First-principles data

Al2GaInN4 in Cm by PBEsol => computed min. direct gap 1.685 eV
monoclinic Sn$_2$GeSi$_3$N$_8$ in #6 by PBEsol => computed min. direct gap 1.923 eV
trigonal MgZn$_3$O$_4$ in #156, (0001) biaxial strain, ε$_∥$ = +2.4%, ε$_⊥$ = 0 by PBEsol => computed min. direct gap 1.008 eV [expt.: MgZn3O4 (alloy, P63mc): band gap 3.83 eV (film, optical absorption)]
cubic Rb$_3$BiCl$_6$ in #225 by PBEsol => computed min. direct gap 3.893 eV
hexagonal Hg$_3$AsSe$_4$I in #186, [1$\bar{1}$00], [11$\bar{2}$0] shear strain component = +1.12% by HSE06@PBE => computed min. direct gap 2.000 eV
cristobalite-type BPO4 in I-4 by GW (G0W0@PBE) => computed min. direct gap 10.70 eV
monoclinic elemental selenium in #14, biaxial ε$_∥$ = -1.5%, (001) plane by HSE06@PBE => computed min. direct gap 1.906 eV [expt.: unstrained Se (β, P21/c): band gap 1.74 eV]
zinc-blende InP in F-43m, +1% biaxial strain in the (001) plane by GW (G0W0@PBE) => computed min. direct gap 0.766 eV [expt.: unstrained InP (F-43m): band gap 1.34 eV (298 K)]
MgSiN2 in R3m by GW (G0W0@PBEsol) => computed min. direct gap 3.135 eV [expt.: MgSiN2 (Pna21): smallest direct gap 6.35 eV (film, optical transmittance)]
delafossite copper indium oxide in #166 by PBE+D3(BJ) => computed min. direct gap 0.560 eV
orthorhombic Cd$_4$ZnTe$_5$ in #44, biaxial ε$_∥$ = -1%, (001) plane by HSE06@PBE => computed min. direct gap 1.427 eV [expt.: Cd0.8Zn0.2Te (alloy, F-43m): optical gap 1.57 eV (300 K, transmission cut-on energy, optical transmission)]
hexagonal ZnSnS$_2$ in #187, at p = 1.5 GPa by HSE06@PBE => computed min. direct gap 0.825 eV
monoclinic HfGeSi$_2$O$_8$ in #6 by r2SCAN+D3(BJ)-ATM => computed min. direct gap 2.537 eV
trigonal W$_4$S$_7$Se in #156, -3% uniaxial strain parallel to [11$\bar{2}$0] by HSE06@PBE => computed min. direct gap 2.044 eV
Li2CaMgP2O8 in P-3 by HSE06@PBE => computed min. direct gap 7.424 eV
tetragonal HfTiZr$_2$O$_8$ in #121 by GW (G0W0@PBE) => computed min. direct gap 5.370 eV
molybdic oxide, two-dimensional crystal, +0.8% in-plane biaxial strain by HSE06 => computed min. direct gap 4.258 eV
Al2NP in R3m, +1.5% biaxial strain in the (0001) plane, other dimensions held by LAK => computed min. direct gap 0.322 eV
Ba2SrSn3O9 in Cmmm, on the lattice of Ba2SrTi3O9 by PBEsol => computed min. direct gap 2.728 eV
rhombohedral SnGeTe$_2$ in #166 by PBE => computed min. direct gap 0.293 eV
triclinic NaH$_2$As$_3$O$_9$ in #2 by HSE06@PBE => computed min. direct gap 4.983 eV
tetragonal zirconium oxide in #137, +2% uniaxial strain parallel to [001] by PBEsol => computed min. direct gap 4.164 eV [expt.: ZrO2 (tetragonal, P42/nmc): smallest direct gap 5.87 eV (film, nanostructure, 5 nm layers in Al2O3 nanolaminate, Al2O3 absorption subtracted, optical transmission and reflection)]
monoclinic BaSn$_3$O$_4$ in #8 by HSE06@PBE => computed min. direct gap 1.492 eV
tetragonal TiSi$_3$C$_4$ in #115, +2.4% uniaxial strain parallel to [001] by PBEsol => computed min. direct gap 1.251 eV
ZrWO5 in Pmm2 by HSE06@PBE => computed min. direct gap 3.463 eV
zinc-blende ZnSe in F-43m by GW (G0W0@PBE) => computed min. direct gap 2.111 eV [expt.: band gap 2.58 eV (sphalerite, at Γ)]
tetragonal KLaHfO$_4$ in #129, lattice fixed to that of KLaTiO$_4$ by HSE06 => computed min. direct gap 4.910 eV
rhombohedral Pb$_2$HfTiO$_6$ in #160 by SCAN => computed min. direct gap 3.135 eV
InScN2 in P3m1, on the lattice of YScN2 by B3LYP => computed min. direct gap 2.690 eV
tetragonal Ba$_2$MoWO$_8$ in #82 by HSE06@PBE => computed min. direct gap 6.001 eV
InGaO$_2$, two-dimensional crystal by PBE0@PBE => computed min. direct gap 3.347 eV
trigonal La$_2$Y$_2$Lu$_2$O$_9$ in #156, -1.2% uniaxial strain parallel to [0001] by HSEsol => computed min. direct gap 5.254 eV